| Formula | Space group | System | Method | Volume [A^3/atom] | experiment |
|---|---|---|---|---|---|
| NiCu6Zn | P4/mmm, no. 123 | (001)-plane biaxial strain: -0.75% | GGA-PBEsol | 11.4 | - |
| Anh-B (Mg14Si5O24) | - | (001)-plane biaxial strain: -1% | PET-MAD-S 1.6+D3(BJ) (machine-learned potential) | 9.5 | unstrained Mg14Si5O24 (Pbam): volume 9.72 Å³/atom (diffraction) |
| Ba6SbP5 | P31m, no. 157 | - | BLYP | 37.7 | - |
| Pd5Ni2Si2Ge2 | P3m1, no. 156 | - | MACE-MPA-0 (machine-learned potential) | 15.1 | - |
| A15 V3Sn | - | - | r²SCAN | 15.0 | volume 15.23 Å³/atom (diffraction) |
| In3As2Sb | P31m | - | r²SCAN | 30.7 | - |
| Pd4NiCuGa2 | P4/mmm, no. 123 | - | GGA-PBEsol | 13.4 | - |
| Nb2CoCu | I4/mmm, no. 139 | - | PET-OMat-S (machine-learned potential) | 14.8 | - |
| Ge5Si8C | R3m | - | GFN1-xTB (tight binding) | 21.1 | - |
| tantalum monoboride (TaB) | Pnma, no. 62 | - | r²SCAN | 11.2 | TaB (Cmcm): volume 11.21 Å³/atom (diffraction) |
| LiIn7 | Fm-3m | - | SevenNet-l3i5 (machine-learned potential) | 26.0 | - |
| CoNi3Sn2 | P-3m1 | -2.4% biaxial strain in the (0001) plane | HSE | 12.9 | - |
| disilver trioxide (Ag2O3) | Fdd2, no. 43 | (100)-plane biaxial strain: -1% | MACE-MPA-0 (machine-learned potential) | 13.3 | unstrained Ag2O3 (Fdd2): volume 12.36 Å³/atom (diffraction) |
| Sc8BiSbTe6 | Fmm2 | -1% uniaxial strain along [010] | SevenNet-0 (machine-learned potential) | 25.9 | - |
| ordered Cd0.5Hg0.25Zn0.25Se | Ima2, no. 46 | - | GGA-PBEsol | 26.9 | - |
| GaAlSe2 | P-6m2 | -1% biaxial strain in the (0001) plane | HSE06+D3 | 24.9 | - |